According to SevenNet-0 (machine-learned potential), BaZn<sub>3</sub>Si (space group P4/nmm) (remark: doubtful: it relaxed to a cell whose proportions differ from the given one's by over 8%) has a C44 of 14.79 GPa, a Poisson's ratio (Voigt–Reuss–Hill average) of 0.366, a v<sub>L</sub> (polycrystal) of 3.188 km/s, a transverse acoustic velocity v<sub>T</sub> in polycrystalline form of 1.464 km/s and an elastic Debye temperature θ<sub>D</sub> of 175.4 K.

According to N12, Pt<sub>2</sub>Si<sub>3</sub> (space group P-4c2) (cell parameters taken from Co<sub>2</sub>Si<sub>3</sub>) has a density of electronic states g(E) within roughly 0.4 eV on either side of the Fermi level of 0.290 states/eV per atom.

According to PET-OMat-S (machine-learned potential), V12Sn2SiGe (space group Fm-3) has a v<sub>L</sub> (polycrystal) of 5.595 km/s, a transverse acoustic velocity v<sub>T</sub> in polycrystalline form of 2.619 km/s and an elastic Debye temperature θ<sub>D</sub> of 361.5 K.

According to MACE-MPA-0 (machine-learned potential), La<sub>2</sub>RhAl<sub>4</sub>Ge<sub>2</sub> (space group I4/mmm) has a B<sub>0</sub> of 87 GPa.

At the hybrid DFT (HSE06) level, SrCaFeGeO<sub>6</sub> (space group P4<sub>2</sub>/mmc) shows a computed E<sub>g</sub> of 0.00 eV.

At the MACE-MPA-0 (machine-learned potential) level, MgZn<sub>2</sub>Te<sub>3</sub> (space group Imm2) shows a mean atomic volume of 31.4 A^3/atom.

According to DFT-PBEsol, BaSrPd2Rh4In8 (space group P2/m) has a frequency of the lowest Γ-point optical mode (negative values denote imaginary frequencies) of 56.61 cm-1.

At the DFT (r2SCAN) level, Zn2Bi2O7 (space group C2/m) shows a formation enthalpy of -0.99 eV/atom.

According to DFT (r2SCAN), O8P2SrTi (space group C2/c, no. 15) (remark: doubtful) has a m<sub>e</sub>* of 3.04 mₑ.

At the SevenNet-l3i5 (machine-learned potential) level, Pb<sub>3</sub>P<sub>2</sub>Se<sub>6</sub> (space group P-3) (-2% strain applied along the [1-100] axis) shows a mean atomic volume of 29.5 A^3/atom.

According to SevenNet-l3i5 (machine-learned potential), Ba<sub>2</sub>SO (space group Pmma) (P2/m-ordered, unlike-pair fraction 50%) has a mean atomic volume of 27.1 A^3/atom.

At the DFT (r2SCAN) level, Pt<sub>3</sub>Al (space group Pm-3m) (under biaxial strain of -0.8% in the (110) plane) shows a computed E<sub>g</sub> of 0.00 eV.

According to OFR2, Ti<sub>2</sub>NbSb (space group Ama2) (under biaxial strain of -2.25% in the (001) plane) has a computed E<sub>g</sub> of 0.00 eV.

At the MEAM (force field) level, Fe<sub>5</sub>Mn<sub>3</sub> (space group I4/mmm) shows a B<sub>0</sub> of 154 GPa.

According to DFT (r2SCAN), FeCo<sub>3</sub>Pt (space group P2<sub>1</sub>/m) has a mean atomic volume of 12.1 A^3/atom.

According to DD-RSH-CAM, Na5NpO6 (space group C2/m) (+2.25% biaxial strain in the (100) plane, other dimensions held) has a computed E<sub>g</sub> of 5.65 eV.

At the hybrid DFT (HSE06) level, LaEuAg<sub>2</sub>Cu<sub>2</sub>Ge<sub>4</sub> (space group C222) shows a density of electronic states g(E) within roughly 0.2 eV on either side of the Fermi level of 0.233 states/eV per atom, a DOS spin polarization near E<sub>F</sub> of 4.97 % and a maximum local spin moment of 6.934 μ_B.

At the PBEsol+D3 level, Cu<sub>2</sub>ZnO<sub>3</sub> (space group P-3m1) shows a density of electronic states g(E) within roughly 0.2 eV on either side of the Fermi level of 0.692 states/eV per atom.

At the DFT-PBEsol level, TaTi<sub>2</sub>O<sub>6</sub> (space group P-31c) shows a formation enthalpy of -2.97 eV/atom.

According to optB86b-vdW, Cd<sub>2</sub>LaInSi (space group I4mm) (remark: doubtful: it includes the strain energy of another functional's geometry) has a formation enthalpy of -0.30 eV/atom.

At the MACE-MPA-0 (machine-learned potential) level, Ta<sub>2</sub>Rh<sub>2</sub>In (space group I4/mmm) shows a G<sub>VRH</sub> of 44.13 GPa, a VRH-averaged elastic modulus E of 119.0 GPa, a C11 of 217.4 GPa, a C12 of 129.5 GPa, a C13 of 97.97 GPa and a C33 of 140.3 GPa.

According to hybrid DFT (HSE06), BaFe4O7 (space group P63/m) (+0.75% uniaxial strain along [1-100]) (remark: not the ground state) has a computed E<sub>g</sub> of 2.47 eV.

According to PBEsol+SOC, BaYCo<sub>4</sub>P<sub>4</sub> (space group P4/mmm) (at 3 gigapascals) has a computed E<sub>g</sub> of 0.00 eV.

Measurements on unstrained Mn2B (I4/mcm) find a volume of 9.29 Å³/atom (diffraction). At the DFT (r2SCAN) level, Mn<sub>2</sub>B (space group I4/mcm) (under biaxial strain of +1.5% in the (001) plane) shows a mean atomic volume of 8.7 A^3/atom.

At the MACE-MPA-0 (machine-learned potential) level, RuNiCo<sub>6</sub> (space group Pmm2) shows a B<sub>0</sub> of 211 GPa.

According to rVV10, C<sub>18</sub>H<sub>8</sub>N<sub>4</sub>Se<sub>2</sub> (space group C2/m) has a formation enthalpy of 0.08 eV/atom.

At the DFT (r2SCAN) level, Sn<sub>2</sub>GeTe<sub>3</sub> (space group C2/c) shows an avg. NN distance at the Te site (6 neighbors) of 3.124 angstrom.

According to DFT (r2SCAN), TlCu<sub>2</sub>InCl<sub>6</sub> (space group R-3) (-0.75% strain applied along the [11-20] axis) has a mean atomic volume of 27.6 A^3/atom.

According to RPA@PBEsol, TiFeNi<sub>2</sub> (space group I4/mmm) (remark: doubtful: it includes the strain energy of another functional's geometry) has a formation enthalpy of -0.28 eV/atom.

At the optB88-vdW level, IrIn<sub>2</sub> (space group Fddd) (under biaxial strain of +3% in the (001) plane) shows a density of electronic states g(E) within roughly 0.4 eV on either side of the Fermi level of 0.592 states/eV per atom, an elastic strain energy of 20.19 meV per atom and a mean in-plane normal stress in the tension-positive convention of 4.808 GPa.

According to hybrid DFT (HSE06), InC<sub>4</sub>O<sub>2</sub>F<sub>2</sub> (space group P-1) has a computed E<sub>g</sub> of 2.09 eV.

Measurements on C8H18N4O6 (P21/c) at ambient pressure find a volume of 8.67 Å³/atom (100 K, diffraction). According to PET-OMAD-S+D3(BJ) (machine-learned potential), C8H18N4O6 (space group P21/c) (at 2 GPa) has a mean atomic volume of 7.2 A^3/atom.